DFT results

Mo3RuCN (Imm2), +1% uniaxial strain along [100] by DFT (PBEsol) → average volume per atom 11.8 Å³ per atom
BaCaPd2Si2 (P4mm) by DFT (r2SCAN) → density of electronic states g(E) within roughly 0.2 eV on either side of the Fermi level 0.640 states/eV per atom
alpha-Li$_3$N, +1% biaxial strain in the (0001) plane by DFT (r2SCAN) → average volume per atom 11.1 Å³ per atom [experiment: unstrained Li3N (P6/mmm): volume 11.36 Å³/atom (diffraction)]
TiNbPd8 (P4/m), at 2 GPa by hybrid DFT (HSE06) → average volume per atom 14.9 Å³ per atom
MgBa$_2$SeO$_6$ (Fm$\bar{3}$m, No. 225), +2.4% biaxial strain in the (001) plane by hybrid DFT (HSE06) → calculated E$_{gap}$ 2.43 eV
rhombohedral BiBaO$_3$ (R$\bar{3}$, No. 148), -3% uniaxial strain along [0001], other dimensions held by hybrid DFT (HSE06) → mean nearest-neighbour distance 2.234 angstrom, shortest center-to-vertex distance in the Bi coordination polyhedron 2.096 angstrom, d$_{max}$ from Bi to its first coordination shell 2.285 angstrom
TiCoN$_2$ (P3m1, No. 156) by PET-OMat-S (machine-learned potential) → lowest ω$_{opt}$(Γ) (< 0 if imaginary) 128.6 cm⁻¹
CsSnBiBr6 (P-31m) by DFT (PBEsol) → formation energy per atom -1.10 eV per atom
Ti2CrZn (P4/mmm) by DFT (r2SCAN) → incompressibility 140 GPa
In$_2$B$_3$NSb$_4$ (R3m, No. 160) by MACE-MPA-0 (machine-learned potential) → lowest ω$_{opt}$(Γ) (< 0 if imaginary) -263.5 cm⁻¹
ordered Cd$_{0.2}$Hg$_{0.8}$Se$_{0.6}$S$_{0.2}$Te$_{0.2}$ (C222$_1$, No. 20), +2% biaxial strain in the (010) plane, other dimensions held by DFT (r2SCAN) → mean nearest-neighbour distance 2.674 angstrom, shortest center-to-vertex distance in the Te coordination polyhedron 2.846 angstrom, d$_{max}$ from Te to its first coordination shell 2.846 angstrom
Al$_2$Ga$_2$N$_3$P (R3m, No. 160), -0.5% biaxial strain in the (0001) plane by DFT (r2SCAN) → lattice parameter along the a axis 3.265 angstrom, length of lattice vector c 33.10 angstrom, calculated density 4.342 g/cm^3, mean nearest-neighbour distance 1.976 angstrom, shortest center-to-vertex distance in the N coordination polyhedron 1.891 angstrom, d$_{max}$ from N to its first coordination shell 1.988 angstrom